VGa2F4 (I4/mmm, tetragonal) was studied in r2SCAN, where its cell volume per atom equals 17.3 Å3/atom. Within PBEsol, BaNi2Ge2O7 (I4/mmm, tetragonal) (remark: not the ground state) is found to have a cell volume per atom of 10.6 Å3/atom. Rh4NiIrAl6 (I4/mmm) was studied in PET-OMat-S (machine-learned potential), where its cell volume per atom equals 13.4 Å3/atom. Pb4SeS3 (Pm-3m, cubic) was studied in PBEsol, where its cell volume per atom equals 26.5 Å3/atom. Within HSE06, Ca3HgZn2Te6 (P3m1, trigonal) is found to have a cell volume per atom of 37.3 Å3/atom. NiB (Cmcm) was studied in SevenNet-l3i5 (machine-learned potential), where its cell volume per atom equals 8.0 Å3/atom. As measured, NiB (Cmcm) has a volume of 8.02 Å³/atom (diffraction). Within HSE06, SnO2 (C2/m, monoclinic) is found to have a cell volume per atom of 13.9 Å3/atom. Experiment gives SnO2 (P42/mnm) a volume of 11.92 Å³/atom (diffraction). YAgGa (P63/mmc) was studied in LDA, where its cell volume per atom equals 19.7 Å3/atom. NbCo2Pt (Fm-3m, cubic) was studied in SevenNet-0 (machine-learned potential), where its cell volume per atom equals 13.7 Å3/atom. Ca4Ru (Pm-3m, cubic) was studied in LDA, where its cell volume per atom equals 31.0 Å3/atom. wurtzstannite Cu2ZnSiSe4 was studied in HSE06, where its cell volume per atom equals 21.5 Å3/atom. Au2HgSnSSe3 (Cm, monoclinic) was studied in PET-OMAD-S (machine-learned potential), where its cell volume per atom equals 25.5 Å3/atom. Within WC, CsLuSTe (R3m, rhombohedral) is found to have a cell volume per atom of 31.2 Å3/atom. Ti2Mo2Ru (I4/mmm, tetragonal) was studied in r2SCAN, where its cell volume per atom equals 15.2 Å3/atom. Within PET-OMAD-S (machine-learned potential), Cu3In2GaTe6 (Cm) is found to have a cell volume per atom of 28.7 Å3/atom. Ba3CaS4 (P4/mmm, tetragonal) was studied in PET-OMAD-S+D3(BJ) (machine-learned potential), where its cell volume per atom equals 28.8 Å3/atom.